DFT results

- ordered Ge$_{0.5}$Si$_{0.5}$As (space group Cm): r2SCAN meta-GGA mean atomic volume 41.9 Å^3/atom
- MgZn2S3 (space group I-4m2): r2SCAN+rVV10 mean atomic volume 20.4 Å^3/atom
- AgZnIn$_{4}$ (space group P4/nbm): r2SCAN, for the best-conducting or the mean polarisation lowest plasmon resonance energy (max-conductivity or avg. polarization) 10.97 eV
- Ag$_{4}$Pd$_{4}$Au$_{2}$Po$_{4}$Te$_{7}$ (space group C2/m): r2SCAN+rVV10 formation energy -0.12 eV per atom
- La$_{2}$Cu$_{2}$O$_{5}$ (space group C2/c): r2SCAN+U ferromagnetic stabilization energy relative to the lowest competing magnetic order -89 meV per magnetic atom
- Bi$_{2}$Sb$_{2}$C$_{3}$H$_{6}$Te$_{5}$Cl$_{2}$ (space group P$\bar{1}$): rev-vdW-DF2 mass per unit volume 5.27 g/cm^3, formation energy with respect to competing phases 23 meV per atom
- NbAs (space group I4$_{1}$md): r2SCAN meta-GGA mean atomic volume 17.6 Å^3/atom; vs expt.: volume 17.39 Å³/atom (diffraction)
- La$_{2}$RuN$_{3}$ (space group Immm): r2SCAN+rVV10 calculated E$_{g}$ 0.00 eV
- LiNiPO$_{4}$ (space group Imma), (001) face, alt. termination: r2SCAN+U (remark: may be polar) surface energy σ 1.81 J/m²
- YCu3S3 (space group R-3), (0001) surface: r2SCAN meta-GGA surface energy σ 0.43 J/m²
- LaGaGeO$_{5}$ (space group C2/c), (100) face: r2SCAN meta-GGA ionisation energy 6.72 eV
- Zn$_{3}$SiO$_{5}$ (space group P2$_{1}$): r2SCAN, harmonic lowest Γ-point optical phonon frequency (r2SCAN, negative if imaginary) 50 1/cm, frequency of the top phonon branch at Γ at the r2SCAN level, ignoring LO-TO splitting 1015 1/cm, lowest wavenumber of the cell-doubling phonons calculated with r2SCAN (negative if imaginary) 28 1/cm, r²SCAN minimum phonon frequency (negative if imaginary, otherwise set to 0) 0 1/cm, maximum phonon frequency (r2SCAN) 1016 1/cm, r²SCAN mean phonon frequency 402 1/cm